{"compound": "PdIr2Si2", "space_group": "P4/mbm, tetragonal", "method": "PBEsol", "cell volume per atom [Å3/atom]": 13.6}
{"compound": "Ti3Mn2Fe", "space_group": "P4/mmm", "system": "+3% biaxial strain in the (001) plane", "method": "PET-OMat-S (machine-learned potential)", "cell volume per atom [Å3/atom]": 13.7}
{"compound": "rhombohedral Al4C3", "space_group": "R-3m", "method": "SCAN+rVV10", "cell volume per atom [Å3/atom]": 11.4, "experiment": "volume 11.42 Å³/atom (diffraction)"}
{"compound": "Ga3Co2Nb3", "space_group": "P-62m, hexagonal", "method": "PET-OMat-S (machine-learned potential)", "cell volume per atom [Å3/atom]": 15.4}